Computed values

When Ca3Ag2F8 (P2/m) is calculated with SevenNet-0 (machine-learned potential), the average volume per atom is 19.0 Å3/atom.

When Ga5N3As2 (C2) is calculated with PET-OMat-S+D3(BJ) (machine-learned potential), the average volume per atom is 15.3 Å3/atom.

We ran PBEsol on Ga$_2$InNi$_2$ (P$\bar{3}$m1) and found that its average volume per atom is 15.0 Å3/atom.

When ZnHgBa4Cu2O8 (I4/mmm) is calculated with PBEsol, the average volume per atom is 17.4 Å3/atom.

We ran PBEsol on InTi$_8$ (I4/mmm) and found that its average volume per atom is 17.1 Å3/atom.

When Pt$_6$VTa (Pmm2) is calculated with PET-OMAD-S (machine-learned potential), the average volume per atom is 14.9 Å3/atom.

When ordered ScHf$_{0.5}$Zr$_{0.5}$IrCo (P$\bar{4}$m2) is calculated with PET-OMat-S (machine-learned potential), the average volume per atom is 16.7 Å3/atom.

We ran r2SCAN on NbMo3Co4Si4 (Pm) and found that its average volume per atom is 12.6 Å3/atom.

We ran HSEsol+SOC on rock salt BaTe and found that its average volume per atom is 42.2 Å3/atom. In the lab, it shows a volume of 42.62 Å³/atom (diffraction).

When InZnPd$_2$Pt$_4$Mg$_8$ (P2/m) is calculated with PBEsol, the average volume per atom is 16.2 Å3/atom.

We ran PET-MAD-S 1.6 (machine-learned potential) on Rh3S8 (R-3) and found that its average volume per atom is 16.6 Å3/atom.

When ZrSr$_2$S$_2$Te$_2$ (I4/mmm) is calculated with PET-OMat-S+D3(BJ) (machine-learned potential), the average volume per atom is 28.8 Å3/atom.

When rutile VO$_2$ (P4$_2$/mnm) is calculated with PBEsol, the average volume per atom is 9.6 Å3/atom. As measured, VO2 (P42/mnm) has a volume of 9.77 Å³/atom (diffraction).

We ran PBEsol on Ga$_5$Zn$_3$ (R$\bar{3}$m) and found that its average volume per atom is 16.5 Å3/atom.

When Na$_3$SeH (Pm$\bar{3}$m) is calculated with HSE06, the average volume per atom is 18.4 Å3/atom.

When ordered Rb$_2$Al$_{0.5}$InGa$_{0.5}$As$_2$O (P1) is calculated with SevenNet-l3i5 (machine-learned potential), the average volume per atom is 27.8 Å3/atom.